Simulation summary

With PBEsol+D3(BJ), we obtain for InBAs2 in P-4m2 a DOS within ~0.2 eV of EF of 0.044 states/eV per atom.

Calculations on In3AlP4 in I212121 with RPBE yield a theoretical band gap of 1.1 eV. In experiments on In3AlP4 (alloy, P63mc), the band gap is 2.05 eV (nanostructure, 300 K, cathodoluminescence).

Calculations on a sheet of Hf2ZrS2Se4 with LDA (remark: doubtful) yield an electron affinity of 5.2 eV.

Calculations on ScVC2 in R-3m (-0.75% biaxial strain parallel to (0001)) with PBE yield a DOS within ~0.2 eV of EF of 0.218 states/eV per atom, a Fermi velocity averaged over the Fermi surface of 4.167 10⁵ m/s, a strain energy per atom of 1.982 meV/atom and a mean in-plane stress σ∥ (positive = tensile) of -3.412 GPa.

With SevenNet-l3i5 (machine-learned potential), we obtain for Ta3WN4 in Imm2 (+1% biaxial strain in the (010) plane) a strain energy per atom of 4.714 meV/atom and a mean in-plane stress σ∥ (positive = tensile) of 6.929 GPa.

With PBE, we obtain for Sr2RuNbO6 in P4/mmm a mean atomic volume of 13 Å^3/atom.

Calculations on bcc tantalum with r2SCAN yield a mean atomic volume of 18 Å^3/atom. In experiments on it, the volume is 18.06 Å³/atom (diffraction).

Calculations on AgMo3 in P4/mmm with PBEsol yield a mean atomic volume of 16 Å^3/atom.

Calculations on VPd3 in Fmmm with MACE-MPA-0 (machine-learned potential) yield a ΔEf of -0.2 eV/atom.

Calculations on CSi2N4 in P21/m (-1% uniaxial strain along [010]) with MACE-MPA-0 (machine-learned potential) (remark: without LO-TO splitting) yield an ω_max(Γ) of 948 cm^-1.

Calculations on molybdenum trioxide in Pm-3m with r2SCAN yield a theoretical band gap of 0.2 eV. Experiment gives MoO3 (Pnma) a band gap of 2.8 eV (powder, diffuse reflectance).

With LDA, we obtain for InGe2SbSe5 in P3m1 (remark: doubtful: it includes the strain energy of another functional's geometry) a ΔEf of -0.3 eV/atom.

With MACE-MPA-0 (machine-learned potential), we obtain for CoFe3B2 in Fmm2 (remark: without LO-TO splitting) an ω_max(Γ) of 527 cm^-1.

With MACE-MPA-0 (machine-learned potential), we obtain for Sr2TiIrO6 in P4/mbm a bulk modulus B0 of 162 GPa.

With SevenNet-0 (machine-learned potential), we obtain for Zr3Si4C3Ge4 in R3m (remark: doubtful: it includes the strain energy of another functional's geometry) a ΔEf of 0.1 eV/atom.

Calculations on W3MoO12 in P4 (-1.2% biaxial strain parallel to (100)) with PBEsol yield a cell length c of 7.789 Å, a mass density of 6.575 g cm⁻³, an average nearest-neighbor distance of 1.827 Å, a shortest W nearest-neighbour distance of 1.756 Å, a longest center-to-vertex distance in the W coordination polyhedron of 1.906 Å and a perpendicular strain ε⊥ along the (100) normal of 0.319 %.